Simulation summary

r2SCAN+rVV10 gives rhombohedral caesium germanium iodide an average volume per atom of 42.0 Å³/atom. Experiment gives it a volume of 42.79 Å³/atom (293 K, diffraction). r2SCAN meta-GGA predicts that Ni3CaP2 in C2/m, no. 12 has an equilibrium crystal shape (ECS) elongation of 1.02, a flatness of the equilibrium crystal shape of 1.08, a fractional area of the dominant set of symmetry-equivalent faces on the Wulff polyhedron of 39 %, a surface energy weighted by Wulff facet area fractions of 1.267 J/m2, an energy of formation for a particle 5 nanometres in size of -0.687 eV/atom and a sphericity of the equilibrium crystal shape of 0.92. r2SCAN+rVV10 gives IrNiSb6 in C2/m, no. 12 a density of 8.29 g/cc, a formation energy ΔE_cp relative to the most competing phases of 36 meV atom⁻¹, an E_coh of 3.89 eV/atom and a N(E_F) of 0.39 per eV per atom. r2SCAN+rVV10 gives a (010) slab of pearl ash in P21/c, no. 14 a surface energy σ of 0.50 J/m2. r2SCAN+rVV10 predicts that a (3-1-21) slab of Pd3S8 in R-3, no. 148 has a surface energy σ of 0.65 J/m2. r2SCAN+rVV10 gives Bi3AsTe3 in R3m a net magnetic moment μ of 0.00 μB/atom. band alignment (HSE06, as a correction to r2SCAN) predicts that a (121) slab of orthorhombic yttrium orthochromite (remark: about 0.3 eV more on a face of like energy) has a ΔE_c relative to InP (HSE06) of 1.97 eV. HSE06+D3 gives SnIn5Sb3Te in P1, no. 1 a calculated band gap E_g of 0.53 eV. r2SCAN+rVV10 gives WNb3 in Fm-3m, no. 225 a K_0 of 212 GPa. r2SCAN meta-GGA predicts that GaCo3Fe2 in P-3m1, no. 164 has a shear modulus G of 112 GPa and an elastic modulus (E) of 284 GPa. r2SCAN meta-GGA gives a (11-2) slab of Zn2La2O5 in Cc, no. 9 a surface energy σ of 0.96 J/m2. r2SCAN meta-GGA gives Mo2Ti3Si3 in Amm2, no. 38 an average volume per atom of 14.7 Å³/atom.